Computed values

Crystal  Symmetry  System  Method  Result  experiment
ordered NbS0.5Se0.5Te  No. 156  in the Mo2SSeTe2 lattice  r²SCAN+rVV10  mean nearest-neighbour (NN) spacing 2.596 Å; mean Nb-site bond distance (CN = 6) 2.642 Å  -
Co2AuSn  P4/mmm  +1% biaxial strain in the (100) plane  PBEsol+SOC  net magnetization 0.30 Bohr magnetons per atom  -
Pt2Pd5  C2/m  -  SevenNet-l3i5 (machine-learned potential)  min. optical phonon freq. at Γ (imag. as negative) 89.19 cm⁻¹  -
ClFH8N2  No. 216  7.5 GPa  MS2  hole effective mass (harmonic mean over directions) 1.534 m_0  -
C4H11NO2Te  No. 31  3 GPa  PET-OMAD-S+D3(BJ) (machine-learned potential)  min. optical phonon freq. at Γ (imag. as negative) 37.15 cm⁻¹  -
CdCrI6Tl  No. 149  -  SevenNet-0 (machine-learned potential)  elastic constant C44 5.84 GPa; VRH Poisson's ratio 0.348; longitudinal sound velocity vl (polycrystalline) 2.146 km s⁻¹; transverse sound velocity vt of the polycrystalline aggregate 1.037 km s⁻¹; Debye temperature from elastic constants 100.3 K  -
MoSiC2  P-4m2  at 2.5 GPa  AM05  volume 11.5 Å^3/atom  -
Au2Ba  No. 74  in the BaHg2 lattice  DFT (r2SCAN)  Debye temperature from elastic constants 124.8 K  -
V4MoGe3  I4/mcm  -  PET-MAD-S 1.6 (machine-learned potential)  bulk modulus K 174 GPa  -
L12 Pd3Sn  -  -  hybrid DFT (HSE06)  computed energy gap 0.00 eV  -
Ca3Pt4Y  No. 139  uniaxially strained by -1.5% along [001]  DFT (r2SCAN)  volume 20.8 Å^3/atom  -
8H-ZnS  P63mc  -1.2% biaxial strain in the (11-20) plane  DFT (r2SCAN)  computed energy gap 2.77 eV  unstrained ZnS (8H, P63mc): band gap = 3.83 eV
GaIr2W  No. 123  -  hybrid DFT (HSE06)  D(E) averaged from about 0.2 eV below to about 0.2 eV above EF 0.198 states/eV per atom; mean carrier speed at the Fermi energy 10.27 10⁵ m/s  -
ordered Zr0.5Ti0.5Se2  No. 12  -  DFT (LDA)  volume 22.7 Å^3/atom  Zr0.5Ti0.5Se2 (P2/m): volume = 23.13 Å³/atom (diffraction)
InPd2Pt6  No. 44  -  optB88-vdW  D(E) averaged from about 0.2 eV below to about 0.2 eV above EF 1.046 states/eV per atom  -
AlCl6Cs2Tl  No. 225  -0.75% biaxial strain parallel to (111)  GLLB-SC  computed energy gap 6.33 eV  -